Calculated properties

With LDA, we obtain for Pd2Zn3 (P4/mmm) (on the lattice of Pd2Cu3) a calculated VBM–CBM gap of 0.00 eV. With PBEsol, we obtain for Ru3PtNi3Ge4 (P3m1) (-1.5% biaxial strain in the (0001) plane) a calculated VBM–CBM gap of 0.00 eV. When ZnSe0.5Te0.5 (alloy, F-43m) is measured, the band gap is 2.12 eV. Calculations on ordered ZnSe0.5Te0.5 (P3m1, #156) with HSE06@PBE yield a calculated VBM–CBM gap of 1.20 eV. Calculations on NbCoNiAl (P4mm, #99) with r²SCAN yield a calculated VBM–CBM gap of 0.00 eV. Calculations on Si2C3 (I-4m2, #119) (-1.2% axial strain in the [001] direction) with r²SCAN yield a calculated VBM–CBM gap of 1.61 eV. Calculations on perovskite potassium zinc trifluoride (Pm-3m, #221) (-0.75% axial strain in the [001] direction) with HSE06@PBE yield a calculated VBM–CBM gap of 6.30 eV. Calculations on AlTaO4 (C2/c) with HSE06@PBE yield a calculated VBM–CBM gap of 5.25 eV. With PW91, we obtain for Ag3AsSe3 (R3c) (at 6 GPa) a calculated VBM–CBM gap of 0.23 eV. Calculations on Sr3SeTe2 (P-6m2, #187) with HSE06 yield a calculated VBM–CBM gap of 2.71 eV. Calculations on ordered CdSe0.5S0.25Te0.25 (Pmm2, #25) (uniaxial [100] strain of +3%, laterally clamped) with HSE06@PBE yield a calculated VBM–CBM gap of 1.12 eV. With HSE06@PBE, we obtain for MgPbS2 (Pmmn, #59) (-2% axial strain in the [100] direction) a calculated VBM–CBM gap of 1.56 eV. With r²SCAN, we obtain for CoPd3Ni2Si3 (P3m1, #156) a calculated VBM–CBM gap of 0.00 eV. Experimentally, GaS (phase not stated) has a band gap of 2.5 eV (indirect, bulk). With r²SCAN+D3(BJ), we obtain for GaS (P-6m2) a calculated VBM–CBM gap of 1.95 eV. Experiment gives BN (cubic, F-43m) at ambient pressure a band gap of 6.0 eV. With PBE0@PBE, we obtain for BN (F-43m) (at 1.5 GPa) a calculated VBM–CBM gap of 6.49 eV. In the lab, MgGeN2 (Pna21) shows a band gap of 4.28 eV (film, optical transmittance). With LDA, we obtain for magnesium germanium nitride (P3m1, #156) a calculated VBM–CBM gap of 0.37 eV. With HSE06@PBE, we obtain for SnGeSiN4 (Pm, #6) (-3.6% (100) biaxial strain, out-of-plane dimension fixed) a calculated VBM–CBM gap of 3.29 eV.